First-principles data

[DFT (r2SCAN)] PdSbSe (space group Pmn21): electronic DOS in a window of about ±0.2 eV centered on the Fermi energy = 0.482 states/eV per atom, directionally averaged bare plasma frequency = 4.151 eV, direction-averaged resistivity scaling figure of merit (ρ_0λ) = 16.68 10⁻¹⁶ Ω m²
[optB88-vdW] NiPtAl₂ (space group P4/mmm), with the lattice vectors of RuPtAl₂: electronic DOS in a window of about ±0.2 eV centered on the Fermi energy = 0.400 states/eV per atom, Fermi-surface average of v_F = 7.170 10⁵ m/s, maximum atom-resolved spin moment = 0.000 μB
[DFT-PBEsol] ordered Ta₀.₅Nb₀.₅W₀.₅Mo₀.₅ (space group P4mm): electronic DOS in a window of about ±0.2 eV centered on the Fermi energy = 0.601 states/eV per atom, Fermi-surface average of v_F = 7.218 10⁵ m/s, VRH shear modulus G = 86.01 GPa, Hill Young's modulus E_H = 231.3 GPa, elastic stiffness constant C11 = 402.2 GPa, elastic stiffness constant C12 = 171.7 GPa; vs expt.: Ta0.5Nb0.5W0.5Mo0.5 (alloy, Im-3m): Young's modulus 220 GPa (296 K, static compression test)
[LAK] RuNiZnGa (space group F-43m): electronic DOS in a window of about ±0.2 eV centered on the Fermi energy = 0.374 states/eV per atom, Fermi-surface average of v_F = 5.747 10⁵ m/s
[r²SCAN+SOC] Au₂In₃Ag (space group P4̄m2): electronic DOS in a window of about ±0.2 eV centered on the Fermi energy = 0.348 states/eV per atom
[rev-vdW-DF2] BaZn2As2 (space group P4/mmm) (remark: doubtful): electronic DOS in a window of about ±0.2 eV centered on the Fermi energy = 0.297 states/eV per atom
[optB88-vdW] Pt₃B (space group P6₃22): electronic DOS in a window of about ±0.2 eV centered on the Fermi energy = 0.368 states/eV per atom
[optB86b-vdW] Ti₆PtSn₂ (space group P6̄2m): electronic DOS in a window of about ±0.2 eV centered on the Fermi energy = 0.974 states/eV per atom
[DFT (LDA)] Ta2TiMoP4 (space group P3m1): electronic DOS in a window of about ±0.2 eV centered on the Fermi energy = 0.346 states/eV per atom
[mBEEF] LaScGa₂ (space group P4/mmm): electronic DOS in a window of about ±0.2 eV centered on the Fermi energy = 0.586 states/eV per atom, Fermi-surface average of v_F = 3.991 10⁵ m/s
[DFT-PBEsol] TiAg₄Al (space group Cmmm): electronic DOS in a window of about ±0.2 eV centered on the Fermi energy = 0.390 states/eV per atom, VRH shear modulus G = 29.99 GPa, Hill Young's modulus E_H = 83.54 GPa, ν (Hill average) = 0.393, longitudinal wave speed c_L in a polycrystal = 4.421 km/s, S-wave velocity of the polycrystalline material = 1.858 km/s
[hybrid DFT (HSE06)] VZrCN (space group I4₁md), with the lattice vectors of VNbCN: electronic DOS in a window of about ±0.2 eV centered on the Fermi energy = 0.398 states/eV per atom
[DFT-PBEsol] Sr₂PdCuN (space group P4/mmm): electronic DOS in a window of about ±0.2 eV centered on the Fermi energy = 0.268 states/eV per atom, VRH shear modulus G = 37.26 GPa, Hill Young's modulus E_H = 94.73 GPa, elastic stiffness constant C11 = 124.5 GPa, elastic stiffness constant C12 = 30.78 GPa, elastic stiffness constant C13 = 31.39 GPa
[PBEsol+SOC] RhCu₃ (space group Pmmm): electronic DOS in a window of about ±0.2 eV centered on the Fermi energy = 0.872 states/eV per atom
[DFT (r2SCAN)] HfNbTi2C4 (space group Pmm2): electronic DOS in a window of about ±0.2 eV centered on the Fermi energy = 0.225 states/eV per atom
[DFT-PBEsol] MoNi₂Al (space group P4/mmm), sheared by +1.5% between the [110] and [001] axes: electronic DOS in a window of about ±0.2 eV centered on the Fermi energy = 0.768 states/eV per atom, Fermi-surface average of v_F = 3.861 10⁵ m/s, E(ε) − E(0) = 1.346 meV per atom, shear stress = 2.367 GPa
[SCAN] Ag₂Au (space group I4/mmm): electronic DOS in a window of about ±0.2 eV centered on the Fermi energy = 0.276 states/eV per atom, Fermi-surface average of v_F = 11.92 10⁵ m/s
[DFT (r2SCAN)] PtNi2Cu3 (space group P-6m2): electronic DOS in a window of about ±0.2 eV centered on the Fermi energy = 0.705 states/eV per atom
[DFT (r2SCAN)] CoMn₃B₂ (space group Fmm2), with the lattice vectors of PdMn₃B₂ (remark: doubtful: two programs disagree under PBEsol): electronic DOS in a window of about ±0.2 eV centered on the Fermi energy = 0.437 states/eV per atom, spin polarization ratio near the Fermi energy = -34.39 %, maximum atom-resolved spin moment = 3.316 μB
[DFT (LDA)] SnPtS₃Te (space group P3m1): electronic DOS in a window of about ±0.2 eV centered on the Fermi energy = 0.287 states/eV per atom
[AM05] HfPt2Cu (space group I4/mmm): electronic DOS in a window of about ±0.2 eV centered on the Fermi energy = 0.360 states/eV per atom, Fermi-surface average of v_F = 5.861 10⁵ m/s
[mBEEF] La4RuAu (space group Cmmm): electronic DOS in a window of about ±0.2 eV centered on the Fermi energy = 1.148 states/eV per atom
[DFT (r2SCAN)] TaVMo₂ (space group C2/m): electronic DOS in a window of about ±0.2 eV centered on the Fermi energy = 0.821 states/eV per atom, Fermi-surface average of v_F = 5.373 10⁵ m/s, directionally averaged bare plasma frequency = 7.488 eV, direction-averaged resistivity scaling figure of merit (ρ_0λ) = 6.076 10⁻¹⁶ Ω m²
[DFT (LDA)] BeSe₂ (space group C2/m): electronic DOS in a window of about ±0.2 eV centered on the Fermi energy = 0.225 states/eV per atom, Fermi-surface average of v_F = 4.388 10⁵ m/s
[SG4] TiWS2Se2 (space group P-3m1), at 6 GPa: electronic DOS in a window of about ±0.2 eV centered on the Fermi energy = 0.320 states/eV per atom
[r²SCAN+D3(BJ)+SOC] CuHSe (space group P-1): electronic DOS in a window of about ±0.2 eV centered on the Fermi energy = 0.595 states/eV per atom
[SCAN] ZrAgAl₂ (space group P4/mmm): electronic DOS in a window of about ±0.2 eV centered on the Fermi energy = 0.373 states/eV per atom, Fermi-surface average of v_F = 6.064 10⁵ m/s
[DFT-PBEsol] rock salt ZnS (space group Fm3̄m): electronic DOS in a window of about ±0.2 eV centered on the Fermi energy = 0.217 states/eV per atom, Fermi-surface average of v_F = 3.861 10⁵ m/s
[LDA (VWN)] PdAgN₂ (space group P6₃/mmc): electronic DOS in a window of about ±0.2 eV centered on the Fermi energy = 0.837 states/eV per atom
[DFT-PBEsol] Sn₂PbSi₅ (space group P4̄2m), -2.25% strain along the [001] axis, no transverse cell relaxation: electronic DOS in a window of about ±0.2 eV centered on the Fermi energy = 0.027 states/eV per atom, E(ε) − E(0) = 4.122 meV per atom, axial stress under uniaxial loading (tensile positive) = -2.316 GPa
[hybrid DFT (HSE06)] Zn₃Cu (space group P6₃/mmc): electronic DOS in a window of about ±0.2 eV centered on the Fermi energy = 0.163 states/eV per atom
[r²SCAN+SOC] CaScCu₂Pb₂ (space group P3̄m1): electronic DOS in a window of about ±0.2 eV centered on the Fermi energy = 0.398 states/eV per atom